DFT results

Crystal & Symmetry & Case & experimental value & Functional & Remark & Result \\
\hline
Ca3In2Sn & Cmmm & - & - & r2SCAN+rVV10 & - & volume per atom 27.8 Å³/atom \\
Hf2TiAg & P4/mmm & - & - & r2SCAN+rVV10 & - & calculated bandgap energy 0.00 eV \\
TiMoSb & I4mm & - & - & DFT (PBEsol) & - & compression modulus 168 GPa \\
Sc2InAlN4 & P3m1 & - & - & SCAN & - & calculated bandgap energy 2.04 eV \\
SiS2 (silicon(IV) sulfide) & P3_221 & at 3 GPa & SiS2 (orthorhombic, Ibam) at ambient pressure: density = 2.02 g/cm³ & r2SCAN meta-GGA & - & unit-cell parameter a 5.599 angstrom; lattice constant c 6.708 angstrom; D_calc 2.522 g/cm3; mean nearest-neighbor separation 2.127 angstrom; shortest bond length from S to its first coordination sphere 2.127 angstrom; longest center-to-vertex distance in the S coordination polyhedron 2.130 angstrom \\
PbI2 & Pnma & - & PbI2 (R-3m): volume = 41.84 Å³/atom (diffraction) & DFT-LDA & - & volume per atom 35.1 Å³/atom \\
NbRuNiAl & P4mm & - & - & AM05 & - & formation energy per atom -0.40 eV per atom \\
Ni3RhZr8 & P422 & - & - & HSE06 hybrid DFT & - & calculated bandgap energy 0.00 eV \\
Y2GaN3 & Immm & - & - & optB88-vdW & - & calculated bandgap energy 1.12 eV \\
Li5NCl2 & R-3m & - & - & rVV10 & doubtful: it includes the strain energy of another functional's geometry & formation energy per atom -1.29 eV per atom \\
NiSi2 (nickel disilicide) & Fm-3m & +2% biaxial strain in the (001) plane, other dimensions held & - & r2SCAN+rVV10 & - & ab-plane ρ × λ 13.52 10⁻¹⁶ Ω m²; product of resistivity and electron mean free path along the c direction 14.20 10⁻¹⁶ Ω m²; elastic strain energy 11.04 meV per atom; direction-averaged in-plane stress σip (positive for tension) 6.460 GPa \\
C5P4 & R3c & at 1 GPa & - & r2SCAN+D3(BJ) & - & lowest optical phonon frequency at Γ (imaginary shown as negative) 40.05 1/cm \\